GGA-PBE run on Ge₂PbSi (space group P4̄m2) finished: bulk elastic modulus = 49 GPa
GFN1-xTB (tight binding) run on Al₄As₃P (space group P4̄3m) finished: bulk elastic modulus = 69 GPa
DFT-LDA run on Ge₂S₃Sn (space group P3m1) finished: bulk elastic modulus = 54 GPa
GGA-PBEsol run on MoN₃W₂ (space group P6̄m2) finished: bulk elastic modulus = 388 GPa
PBE+D3 run on CdHgI₄ (space group P4̄m2) finished: bulk elastic modulus = 14 GPa
PET-OMAD-S (machine-learned potential) run on Pt₃Zn₇ (space group Im3̄m) finished: bulk elastic modulus = 92 GPa
Stillinger-Weber (force field) run on Cd₃STe₂ (space group P3m1) finished: bulk elastic modulus = 48 GPa
PBEsol+D3 run on CsCdBr₃ (cesium cadmium bromide) (space group Pm3̄m), on the lattice of CsPbBr3 finished: bulk elastic modulus = 11 GPa
MACE-MPA-0 (machine-learned potential) run on B1 magnesium selenide finished: bulk elastic modulus = 62 GPa [measured: bulk modulus 62.8 GPa (powder, energy-dispersive X-ray diffraction under pressure)]
PET-OMat-S (machine-learned potential) run on CuIrMn₂ (space group Pmmm) finished: bulk elastic modulus = 173 GPa
PET-OMAD-S (machine-learned potential) run on GeS₆SrTe (space group P3̄1c) finished: bulk elastic modulus = 49 GPa
PET-MAD-S 1.6 (machine-learned potential) run on AgBiClP (space group Pmn2₁) (remark: doubtful: it relaxed to a cell whose proportions differ from the given one's by over 8%) finished: bulk elastic modulus = 27 GPa
AM05 run on HgLiNaTe₂ (space group P4̄m2) finished: bulk elastic modulus = 33 GPa
DFT-LDA run on BrCuI (space group P4̄m2) finished: bulk elastic modulus = 30 GPa
MACE-MPA-0 (machine-learned potential) run on NiCoPd (space group I4mm) finished: bulk elastic modulus = 186 GPa
DFT-LDA run on SSe₃Sn₂ (space group P3m1) finished: bulk elastic modulus = 39 GPa
GGA-PBEsol run on rock-salt zinc telluride finished: bulk elastic modulus = 64 GPa [measured: ZnTe (zincblende, F-43m): bulk modulus 52.8 GPa (low-temperature limit)]
SevenNet-0+D3(BJ) (machine-learned potential) run on AlGaO₆Sc₂ (space group R3) finished: bulk elastic modulus = 203 GPa
MACE-MPA-0 (machine-learned potential) run on BaHf₃O₉Sr₂ (space group P3̄m1) finished: bulk elastic modulus = 162 GPa
SevenNet-0+D3(BJ) (machine-learned potential) run on N-phase sodium niobate finished: bulk elastic modulus = 111 GPa [measured: NaNbO3 (Pbcm): bulk modulus 157.5 GPa (298 K)]
GGA-PBEsol run on Cd3SSeTe (space group P3m1) finished: bulk elastic modulus = 50 GPa
GFN1-xTB (tight binding) run on Ag₂ClI (space group R3̄m) finished: bulk elastic modulus = 56 GPa
r2SCAN meta-GGA run on MoW (space group Cmmm) finished: bulk elastic modulus = 296 GPa
GGA-PBE run on S₃SeTe₂Zn₆ (space group P31m) finished: bulk elastic modulus = 55 GPa